Computed values

Formula, Symmetry, System, measured, Theory, Remark, Result
"copper–zirconium alloy (Zr content: 0.22%, grain size: 60 nm, boundary type: Σ5(310))", -, -, -, "PBE activation and segregation energies in a Korhonen-type stress, solute and void model", -, log10 of the time-to-failure (TTF) in h 6.34
cation-initiated GaAs on silicon strained by +1.35%, -, -, -, r²SCAN, positive if it keeps its carrier in the second material, ΔEv 0.309 eV; conduction band discontinuity 0.165 eV
RbLaPt4, Pmma, -, -, r²SCAN+rVV10, -, density 13.82 g/cc; ΔE vs. competing phases 18 meV per atom; cohesive energy of the solid 5.65 eV per atom; Fermi-level density of states 0.43 per eV per atom
CsCaPO₄ (cesium calcium orthophosphate), "P6₃, No. 173", -, -, "a hybrid's calculation of manganese's light (HSE06 ΔSCF on r²SCAN+U's structure, scaled to measurement)", -, Mn²⁺ photoluminescence (PL) energy 2.47 eV
ZrP₂ (zirconium diphosphide), "Pnma, No. 62", -, density = 5.098 g/cm³ (X-ray), r²SCAN+rVV10, -, density 5.07 g/cc; ΔE vs. competing phases -65 meV per atom; cohesive energy of the solid 5.47 eV per atom; Fermi-level density of states 0.13 per eV per atom
RhIr4CuIn2B2, P4/mbm, -, -, r2SCAN, -, formation energy from the elements -0.21 eV per atom
β-Pb3(PO4)2, R-3m, -, Pb3(PO4)2 (C2/c): density = 7.45 g/cm³, r²SCAN+rVV10, -, density 7.78 g/cc; ΔE vs. competing phases 5 meV per atom; cohesive energy of the solid 5.12 eV per atom
ThIr, Pm-3m, -, -, PBE, -, formation energy from the elements -0.70 eV per atom
NdRhIn₅, "P4/mmm, No. 123", -, -, r2SCAN, -, density 8.31 g/cc; ΔE vs. competing phases -28 meV per atom; Fermi-level density of states 0.30 per eV per atom
Mg₂Au₃TaO₆, "C2/m, No. 12", -, -, "the study of doping limits (r²SCAN, against HSE06's band edges)", -, p-type doping limit above the VBM -1.17 eV; n-type doping limit below the conduction band minimum 1.53 eV
LaNiBi, "P6₃/mmc, No. 194", -, -, r²SCAN+rVV10, -, mean atomic volume 24.6 Å³/atom
LiSrAsS₄, "I4̄, No. 82", (100) surface, -, "HSE06, with the vacuum from r²SCAN+rVV10", -, ionisation energy (IE) of the most stable crystal face calculated with HSE06 6.34 eV; electron affinity χ calculated with HSE06 4.26 eV